First-principles data

In2SeS, two-dimensional crystal, +2% uniaxial strain in its plane, at right angles to a shortest lattice vector
functional: PBE0@PBE
electron affinity: 3.83 eV

SnO, sheet, +1% uniaxial strain in its plane, at right angles to a shortest lattice vector
functional: rSCAN
remark: doubtful: it relaxed to a cell whose proportions differ from the given one's by over 8%
mean electron effective mass: 0.52 m_e

LaGdV2O6 (P4/mmm), at 4 GPa
functional: HSEsol
remark: not the ground state
largest spin moment on one atom: 7.013 μB

InGaTe2, two-dimensional crystal
functional: HSE06@PBE
remark: doubtful
ionization energy: 5.61 eV

NbPtS4 (P2/m), on the lattice of VPtS4
functional: PBE+D3(BJ)
mean distance to the nearest neighbour: 2.414 Å
mean distance from the Nb site to its 6 nearest neighbours: 2.452 Å

beta-chromium heminitride, +1.5% biaxial strain in the (0001) plane
functional: PBEsol
volume: 9.5 Å³/atom
experimental value: unstrained Cr2N (P-31m): volume = 9.97 Å³/atom (diffraction)

Cr9FeSi6 (I4/m)
functional: PBE
largest spin moment on one atom: 1.260 μB

MnFe7B4 (Cmm2)
functional: PBEsol
longest distance from Mn to its first shell of neighbours: 2.647 Å